Calculated properties

## As1 Li2 O6 Ta1 (space group R3, no. 146)
DFT (PBE) results
a-axis lattice constant: 5.058 Å
cell parameter along the c axis: 13.30 Å
volumetric mass density: 6.183 g cm⁻³
mean NN distance: 1.896 Å
shortest Ta–X distance (X in the first shell): 1.951 Å
longest Ta bond length in the first coordination shell: 2.038 Å

## Ga2 Se1 Te1 (space group P-6m2, no. 187), under uniaxial strain of -3% in the [1-100] direction
PBE+D3(BJ) results
a-axis lattice constant: 3.857 Å
cell parameter along the c axis: 16.33 Å
volumetric mass density: 5.362 g cm⁻³
mean NN distance: 2.498 Å
shortest Te–X distance (X in the first shell): 2.619 Å
longest Te bond length in the first coordination shell: 2.633 Å

## InAlN2 (space group R3m)
PBE0@PBE results
calculated Eg^dir: 2.627 eV
observed: Al0.5In0.5N (alloy, wurtzite, P63mc): optical gap = 2.56 eV (film, sputtered on sapphire, degenerate n-type 10^20-10^21 cm-3, Burstein-Moss shifted)

## NaCl-type HfC, under uniaxial strain of +0.5% in the [001] direction
SevenNet-l3i5 (machine-learned potential) results
V/N: 12.6 Å³/atom

## Cd3 S2 Se1 (space group P-3m1, no. 164)
DFT (PBE) results
volumetric mass density: 6.114 g cm⁻³
mean NN distance: 2.779 Å
a-axis lattice constant: 3.944 Å
cell parameter along the c axis: 9.683 Å
⟨d⟩ from the Cd site to its 6 NNs: 2.791 Å

## CsTlHfF6 (space group P3m1)
WC results
effective mass of electrons: 0.90 m0

## W (space group Fm-3m, no. 225)
PBEsol+SOC results
V/N: 16.0 Å³/atom
observed: W (Im-3m): volume = 15.85 Å³/atom (298 K, diffraction)

## Ba2SbF (space group P4/mmm)
SevenNet-0 (machine-learned potential) results
wavenumber of the lowest-lying optical phonon at the Brillouin zone centre (negative if imaginary): 31.67 cm^-1

## CaPd2P2 (space group I4/mmm), +1% biaxial strain in the (001) plane
PET-OMat-S (machine-learned potential) results
wavenumber of the lowest-lying optical phonon at the Brillouin zone centre (negative if imaginary): 68.12 cm^-1

## C2 K2 O6 Sr1 (space group R-3m, no. 166)
DFT (PBEsol) results
V/N: 14.8 Å³/atom

## Ga1 Sb1 (space group P6₃mc, no. 186), lattice fixed to that of InSb
DFT (PBE) results
remark: doubtful
stiffness matrix element C44: 17.91 GPa
Poisson's ratio νH in the Hill approximation: 0.047
polycrystalline longitudinal sound velocity: 3.104 km/s
transverse sound velocity vt of the polycrystalline aggregate: 2.140 km/s
θD^el: 209.8 K
observed: unstrained Ga1 Sb1 (F-43m): longitudinal speed of sound = 4.26 km/s (298 K), transverse speed of sound = 2.52 km/s, Debye temperature = 266 K (referred to 0 K); unstrained Ga1 Sb1 (sphalerite, F-43m): Poisson's ratio = 0.3

## B2 CoFe, (001)-plane biaxial strain: -3.6%, cell clamped out of plane
DFT (PBEsol) results
remark: without LO-TO splitting
top zone-centre optical mode: 282 cm^-1

## Ba1 N3 Sn1 (space group Pm-3m, no. 221)
DFT-LDA results
V/N: 14.7 Å³/atom

## Mg1 N2 Sn1 (space group R-3m, no. 166)
PET-OMat-S+D3(BJ) (machine-learned potential) results
wavenumber of the lowest-lying optical phonon at the Brillouin zone centre (negative if imaginary): 198.5 cm^-1

## NbZrSnO6 (space group P3m1)
MACE-MPA-0 (machine-learned potential) results
V/N: 11.6 Å³/atom

## Fe3Al7Ge3 (space group P63/mmc)
DFT (PBE) results
V/N: 14.4 Å³/atom